As measured, SrCaB5O9Cl·H2O (P1) has a volume of 10.34 Å³/atom (diffraction).
Q: What does HSE06 give for SrCaB5O9Cl·H2O (space group P1)?
A: The atomic volume is 10.5 Å^3/atom.